Simulation summary

1. ZrW2Te6 (P-31m, #162): rev-vdW-DF2 volume 27 Å³/atom
2. BaSrSnO4 (Cmc21, #36): rigid-ion Morse (force field) (remark: doubtful) volume 16 Å³/atom
3. Sr3SSe2 (P-3m1, #164): HSE06 hybrid DFT volume 30 Å³/atom
4. Cu3AsS2Se2 (Fmm2, #42): DFT (PBEsol) volume 19 Å³/atom
5. LaCo2Ga5 (Immm): r2SCAN+rVV10 volume 17 Å³/atom
6. K2CdSnS4 (C2): MACE-MPA-0 (machine-learned potential) volume 30 Å³/atom
7. HfNb3CN2 (Imm2, #44): r2SCAN meta-GGA volume 13 Å³/atom
8. HfCo2Al5 (I4/mmm, #139): DFT (PBEsol) volume 14 Å³/atom
9. Lu2SnTe (I-42d): DFT (PBEsol) volume 38 Å³/atom
10. SnO2 (Fd-3m, #227): DFT (PBEsol) volume 15 Å³/atom; vs observed: SnO2 (P42/mnm): volume = 11.91 Å³/atom (diffraction)
11. ordered Rb0.8K0.2I (I4/mmm, #139): MACE-MPA-0 (machine-learned potential) volume 51 Å³/atom
12. Ca3Ga2Ge2 (Immm, #71): r2SCAN meta-GGA volume 24 Å³/atom
13. Pt5PdTe6S6 (Cm): r2SCAN+D3(BJ) volume 22 Å³/atom
14. TiTa2Si5Ge (C2, #5): DFT (PBEsol) volume 14 Å³/atom
15. Sc3Cu3SeS5 (P31m, #157): DFT (PBEsol) volume 18 Å³/atom
16. YPdAs (Pnma, #62): r2SCAN+D3(BJ)-ATM volume 19 Å³/atom
17. LaPtAuSi2 (P4/nmm): DFT (PBEsol) volume 18 Å³/atom
18. BaPd2Al (Pmmn): PET-MAD-S 1.6 (machine-learned potential) volume 24 Å³/atom
19. SrBiBS4 (C2/m, #12): r2SCAN meta-GGA volume 24 Å³/atom
20. InSbSTe2 (Pm): r2SCAN+D3(BJ) volume 29 Å³/atom
21. WReSSe3 (Pmn21, #31): r2SCAN+D3(BJ) volume 19 Å³/atom
22. Sr4Au2N (I4/mmm, #139): MACE-MPA-0 (machine-learned potential) volume 30 Å³/atom
23. Ni8Sn2Sb (Immm, #71): r2SCAN meta-GGA volume 13 Å³/atom
24. LiCrGe2O6 (C2/c): PET-OMat-S (machine-learned potential) volume 12 Å³/atom; vs observed: LiCrGe2O6 (P21/c): volume = 10.79 Å³/atom (295 K, diffraction)
25. ordered FeIrMnAl0.25Ga0.75 (P-43m, #215): r2SCAN meta-GGA volume 14 Å³/atom
26. Sc3RuRh2Ga3 (P-62m): DFT (PBEsol) volume 16 Å³/atom
27. Ag2ClF2 (Fddd, #70): optB88-vdW volume 17 Å³/atom
28. WSnS4 (Pmmn, #59): r2SCAN+rVV10+SOC volume 21 Å³/atom
29. Heusler NbCo2Al (Fm-3m): MACE-MPA-0 (machine-learned potential) volume 13 Å³/atom
30. Y3MnAl3SiGe (P-6): SevenNet-0 (machine-learned potential) volume 20 Å³/atom
31. ZrRuFeSn (P-43m, #215): DFT (PBEsol) volume 16 Å³/atom
32. Pt3S2Se2Te2 (C2/m, #12): PET-MAD-S 1.6 (machine-learned potential) (remark: doubtful: it relaxed to a cell whose proportions differ from the given one's by over 8%) volume 24 Å³/atom